Calculated properties

| Compound | Space group | System | lab value | Functional | Remark | Result |
|---|---|---|---|---|---|---|
| beta-ZnP2 | - | B_{P} center (site 4 of 4), 1 in 16 | - | DFT-LDA | doubtful: the moment doesn't fit the electron count, so bands are partly filled on this k-mesh | net spin magnetization integrated over the cell 0.585 μB; largest on-site spin moment 0.163 μB |
| CsScS2 | R3m | neutral S vacancy (site 1 of 2), 28-atom cell | - | r²SCAN | doubtful: the moment doesn't fit the electron count, so bands are partly filled on this k-mesh | theoretical largest E_g near the Fermi energy 1.846 eV; theoretical energy gap between occupied and unoccupied states 0.000 eV |
| CaMgAl | P-62m | Cd substituting for Al (next to 6 Ca and 3 Mg), 1 in 9 | - | DFT-LDA | - | average DOS within approximately ±0.4 eV of the Fermi level 0.636 states/eV per atom |
| hexagonal AlTi2O | #194 | V_{O}[0] center, 32-atom cell, from the pure elements | - | HSE | doubtful: it includes the strain energy of another functional's geometry | E_form 5.20 eV |
| tetragonal Sn2Ta | #140 | - | Sn2Ta (Fddd): volume = 22.04 Å³/atom (diffraction) | HSE | - | mean atomic volume 22.1 A^3/atom |
| Y3NiZn2Al3 | P-62m | (10-10) surface, 6.0 Å film | - | r²SCAN | - | average nearest-neighbour interatomic distance 2.659 Å; slab thickness between the outermost nuclei 4.716 Å; closest atom–atom distance 2.570 Å |
| TaNb3Pt8 | Immm | - | - | HSE | doubtful: it includes the strain energy of another functional's geometry | alloy formation enthalpy from the I4/mmm parent compounds TaPt2 and NbPt2 -0.177 meV per atom |
| monoclinic Ga3In3P2Sb2As2 | #5 | - | - | GGA-PBEsol | - | alloy formation enthalpy from the C222 parent compounds In3Ga3P2Sb4 and In3Ga3P2As4 5.990 meV per atom |
| Ga2PAs | - | thin film exposing the (110) face, about 10 Å thick, with Sb for the outermost As | - | DFT-LDA | - | electron affinity (EA) 4.32 eV |
| orthorhombic Hg3Mg2Te3SSe | #20 | - | - | PET-OMAD-S+D3(BJ) (machine-learned potential) | - | max. Γ phonon freq. (computed cell) 297.4 cm⁻¹; alloy formation enthalpy from the I-4m2 parent compounds Mg2Hg3S4Se and Mg2Hg3Te4Se 35.23 meV per atom |
| tetragonal Bi6LaCa | #123 | In_{Bi} center (next to 8 Bi and 4 Ca), 1 in 24 | - | HSE12 | - | average DOS within approximately ±0.4 eV of the Fermi level 0.459 states/eV per atom |
| tetragonal HgRb2O2(110) surface | #139 | 11.6 Å film | - | HSE | - | theoretical bandgap energy 3.49 eV |